Compound  Symmetry  System  measured  Functional  Remark  Result
lanthanum copper oxyselenide  P4/nmm, no. 129  -  a = 4.067, c = 8.801 Å  PBE  -  a-axis length 4.077 Å; c 8.842 Å; ρ 6.722 g/cm^3; nearest-neighbor distance averaged over all atoms 2.456 Å; min. internuclear distance 2.385 Å
post-perovskite calcium iridate  -  neutral Ir vacancy defect (Vac$_{\mathrm{Ir}}$), 30-atom cell, from the pure elements  -  SCAN  doubtful: it includes the strain energy of another functional's geometry  energy of formation 2.57 eV
ordered Al$_{0.25}$In$_{0.25}$Ga$_{0.5}$Sb  Cm, no. 8  -  -  revPBE  doubtful: it includes the strain energy of another functional's geometry  alloy formation enthalpy from the Cm parent compounds InGaSb$_2$ and AlGaSb$_2$ 2.616 meV atom⁻¹
AuPTeI  Pmc2$_1$, no. 26  -  -  PBE  -  electronic density of states near the Fermi level (within about 0.4 eV) 0.424 states/eV per atom
Si$_5$C$_3$Ge$_2$  Cm, no. 8  Ga on the Si site (Ga$_{\mathrm{Si}}$) (site 5 of 5), 20% Ga  -  PBEsol  -  electronic density of states near the Fermi level (within about 0.4 eV) 0.120 states/eV per atom
tetrataenite (FeNi)  -  (101) slab, 8.1 Å film  -  MACE-MPA-0 (machine-learned potential)  -  E$_{surf}$ 2.26 J/m2
face-centered cubic platinum  -  (001) slab, 17.6 Å film  bulk Pt (Fm-3m): band gap = 0 eV (a metal, no gap)  PBE  -  theoretical energy gap 0.00 eV
BN  -  sheet  -  revPBE+D3(BJ)  -  E$_{vac}$ − E$_{VBM}$ 5.71 eV
titania  Pnma, no. 62  (010) slab, 5.6 Å film  bulk TiO2 (anatase, I41/amd): smallest direct gap = 3.5 eV  PBEsol  -  theoretical E$_g$^dir 3.510 eV
TiSSe  P3m1, no. 156  -  -  PBE+D3(BJ)  -  electronic density of states near the Fermi level (within about 0.2 eV) 0.251 states/eV per atom; ⟨v$_F$⟩ 3.677 10⁵ m/s
ordered LiTa$_{0.5}$Nb$_{0.5}$O$_3$  R3, no. 146  W on the Ta site (W$_{\mathrm{Ta}}$), 1 in 4  -  PBE  doubtful  cell spin magnetic moment 0.312 Bohr magnetons; largest single-site spin moment (m$_{max}$) 0.130 Bohr magnetons
ordered Ta$_{0.25}$Nb$_{0.75}$As$_{0.25}$P$_{0.75}$  Cm, no. 8  (010) slab, 6.7 Å film  -  optB88-vdW  doubtful: it includes the strain energy of another functional's geometry  E$_{surf}$ 2.62 J/m2